Computed values

r²SCAN gives K2WCl6 (Fm-3m) a Hill-averaged Poisson ratio of 0.295, a polycrystalline P-wave velocity of 2.928 km/s, a vt (polycrystal) of 1.577 km/s and a Debye temperature from elastic constants of 176.7 K.

SevenNet-0 (machine-learned potential) predicts that tetragonal La3Si2 (P4/mbm, tetragonal) has a volume of 28.0 Å³ per atom.

GLLB-SC gives InAlN2 (P3m1) (+1% uniaxial strain along [0001], other dimensions held) a calculated minimum direct energy gap of 1.935 eV. When Al0.5In0.5N (alloy, wurtzite, P63mc) is measured, the optical gap is 2.56 eV (film, sputtered on sapphire, degenerate n-type 10^20-10^21 cm-3, Burstein-Moss shifted).

PBE0@PBE gives KNaLi2Se2 (P4mm) (+2% biaxial strain in the (001) plane, other dimensions held) a calculated band-gap energy of 3.60 eV.

PET-OMAD-S (machine-learned potential) gives GeSi5N8 (R-3m) (at 12 GPa) a volume of 8.3 Å³ per atom.

MACE-MPA-0 (machine-learned potential) gives hexagonal VNbC2 (P-6m2, hexagonal) a C44 of 168.3 GPa.

LDA predicts that a sheet of AlSb (aluminium antimonide) has a lowest zone-center optical phonon frequency (negative if imaginary) of 54.78 1/cm.

r²SCAN+D3(BJ) predicts that In8Te3Se3S2 (Pm) has a lattice parameter a of 7.080 angstrom, a cell parameter along the b axis of 4.103 angstrom, a cell length c of 17.16 angstrom, a density of 5.337 g/cm³, an average distance from each atom to its closest neighbor of 2.664 angstrom and a β angle of the conventional unit cell of 90.68 deg.

revPBE+D3(BJ) predicts that tetragonal Ba2SbI (P4/mmm, tetragonal) ((001) biaxial strain, ε∥ = +2.4%, ε⊥ = 0) (remark: doubtful) has a density of electronic states g(E) within roughly 0.2 eV on either side of the Fermi level of 0.068 states/eV per atom.

MACE-MPA-0 (machine-learned potential) predicts that monoclinic Mg2Cd6S3Se5 (Cm, monoclinic) ((001)-plane biaxial strain: +1%) has a volume of 28.2 Å³ per atom.

LDA gives stishovite (silicon(IV) oxide) (P42/mnm, tetragonal) a volume of 7.7 Å³ per atom. When it is measured, the volume is 7.77 Å³/atom (300 K, diffraction).

MACE-MPA-0 (machine-learned potential) predicts that trigonal Pb3Se2Te (P-3m1, trigonal) ((0001)-plane biaxial strain: +1.5%) (remark: without LO-TO splitting) has a top zone-centre optical mode of 162 1/cm.